monoclinic RuNiGeSi (space group No. 4), +1% strain along [010], no Poisson relaxation
functional: r2SCAN
calculated band gap: 0.00 eV

cuprous chloride, nanosheet
functional: LDA (VWN)
CBM effective mass: 0.50 m_e

orthorhombic aluminium antimonide (space group No. 59), +1.6% biaxial strain parallel to (100)
functional: PBEsol
V/N: 23.6 Å³/atom
observed: unstrained AlSb (F-43m): volume = 28.86 Å³/atom (diffraction)

MgSc2S4 (space group Fd-3m), on the lattice of MgIn2S4
functional: HSE03
calculated band gap: 2.45 eV
observed: unstrained MgSc2S4 (Fd-3m): band gap = 3.0 eV (powder, 300 K, optical)

rhombohedral NiHfO3 (space group No. 148)
functional: HSE06
magnetic moment per atom: 0.40 μB/atom

cubic dirubidium hexafluoromanganate, +0.8% biaxial strain parallel to (111)
functional: r2SCAN
magnetic moment per atom: 0.33 μB/atom

cubic Y3GaP4 (space group No. 221)
functional: PBEsol
compression modulus: 86 GPa

orthorhombic NbMoV2Se8 (space group No. 47)
functional: PBE
N(E) within ~0.4 eV of EF: 0.788 states/eV per atom
DOS spin polarization near EF: 18.65 %

cubic Os3Ga (space group No. 225)
functional: vdW-DF-C09
remark: doubtful: it includes the strain energy of another functional's geometry
formation enthalpy: 0.50 eV/atom

monoclinic HfZrN2O (space group No. 8)
functional: LDA
orientationally averaged effective hole mass (harmonic average): 0.842 m_e

tetragonal Hf3NbO8 (space group No. 121)
functional: r2SCAN
remark: doubtful: it includes the strain energy of another functional's geometry
formation enthalpy: -3.50 eV/atom

tetragonal La2WO6 (space group No. 121), +2% biaxial strain parallel to (001)
functional: CHGNet 0.3.0 (machine-learned potential)
strain energy: 4.222 meV per atom
average in-plane stress (σxx + σyy)/2 (tensile > 0): 1.867 GPa